Simulation summary

crystal  space group  system  experiment  method  cell volume per atom [Å³ per atom]
WMo  Cmmm  -  -  SevenNet-l3i5 (machine-learned potential)  16.1
Pb$_2$ZnO$_3$  C2/m  -  -  LAK  20.7
orthorhombic germanium monosulfide  Pnma  -  volume = 20.48 Å³/atom (diffraction)  rev-vdW-DF2  20.9
TiTaRuCu  F-43m  at 2 gigapascals  -  optB86b-vdW  14.8
InGaAlN$_3$  P3m1  -  -  SevenNet-0 (machine-learned potential)  12.8
Hf$_2$V$_2$CN$_3$  C2/m  biaxial ε$_∥$ = +3%, (100) plane  -  GGA-PBE  10.8
RbZn4As3  P4/mmm  -0.75% biaxial strain in the (001) plane  unstrained RbZn4As3 (P4/mmm): volume = 22.52 Å³/atom (200 K, diffraction)  GGA-PBE  23.1
CuMgSe$_2$  R3m  -  -  RPBE  25.7
rutile tin dioxide  P4$_2$/mnm  -  volume = 11.91 Å³/atom (diffraction)  CHGNet 0.3.0 (machine-learned potential)  12.6
Sr2HfPbO6  P4/mmm  -  -  GGA-PBEsol  14.4
Hf$_2$Nb  P-3m1  at 1 gigapascals  -  GGA-PBE  21.2
Hf$_3$TiO$_8$  Cmmm  -  -  PET-OMat-S (machine-learned potential)  10.5
PbSi$_7$C$_8$  P3m1  -  -  LDA  11.0
CrMoO$_6$  P4/mbm  -  -  r²SCAN  12.2
WVO4  Cmmm  spins alternating (001) planes  -  GGA-PBE  10.8
alpha-silicon nitride  -  biaxial ε$_∥$ = +3%, (0001) plane  unstrained Si3N4 (P31c): volume = 10.49 Å³/atom (diffraction)  GFN1-xTB (tight binding)  11.9
ferroelectric sodium nitrite  -  -  volume = 13.83 Å³/atom (diffraction)  BLYP+D3(BJ)  12.9
CoNi2Cu2  R-3m  -  -  EAM (force field)  11.3
HfNb$_3$N$_4$  Imm2  biaxial ε$_∥$ = +3%, (100) plane  -  PET-OMat-S (machine-learned potential)  11.6
body-centered tetragonal indium  -  -  volume = 26.14 Å³/atom (diffraction)  r²SCAN  26.3
Hf2Zr3O10  I4/mmm  +2% biaxial strain in the (001) plane  -  MACE-MPA-0 (machine-learned potential)  11.6
Al2SeS  P-6m2  +0.75% biaxial strain in the (0001) plane  -  PBE+D3(BJ)  23.1
GaRu$_2$Al  Fm-3m  -  -  r²SCAN  13.4
CdMnO$_2$  R-3m  at 15 gigapascals  -  SevenNet-l3i5 (machine-learned potential)  11.3